First-principles data

* Ga3InN4 in Cm, #8, (100)-plane biaxial strain: -0.5%: GFN1-xTB (tight binding) atomic volume 13.8 Å³/atom
* CdCl2-type NiCl2 in R-3m, -3% biaxial strain in the (0001) plane: PBE+D3(BJ) atomic volume 18.8 Å³/atom [experiment: unstrained NiCl2 (R-3m): volume 20.31 Å³/atom (diffraction)]
* cubic HfPbO3 in Pm-3m, #221: AM05 atomic volume 14.0 Å³/atom [experiment: HfPbO3 (Pbam): volume 13.97 Å³/atom (diffraction)]
* NbW in Cmmm, +1.5% uniaxial strain along [010]: optB88-vdW atomic volume 17.1 Å³/atom
* Al2GaIn2Sb5 in R3m, #160, under uniaxial strain of +0.5% in the [1-100] direction: DFT (PBE) atomic volume 32.7 Å³/atom
* Co2Ir in P-3m1, #164, under uniaxial strain of -2.4% in the [0001] direction: DFT (PBEsol) (remark: not the ground state) atomic volume 11.8 Å³/atom
* InNb4C3 in P63/mmc, #194, under uniaxial strain of -0.8% in the [0001] direction: SevenNet-l3i5 (machine-learned potential) atomic volume 13.6 Å³/atom
* Mn2AlP in P21: PET-OMat-S (machine-learned potential) atomic volume 12.2 Å³/atom
* hcp Cu: DFT (PBEsol) atomic volume 11.3 Å³/atom [experiment: Cu (Fm-3m): volume 11.81 Å³/atom (diffraction)]
* AlCu in Pmmn: DFT (PBEsol) atomic volume 13.2 Å³/atom [experiment: AlCu (C2/m): volume 14.03 Å³/atom (diffraction)]
* TiZrHf2Si4 in Pm, #6, (001)-plane biaxial strain: +4.5%: DFT (PBEsol) atomic volume 17.2 Å³/atom
* Sn2ZrTiO6 in P4mm: revTPSS atomic volume 13.5 Å³/atom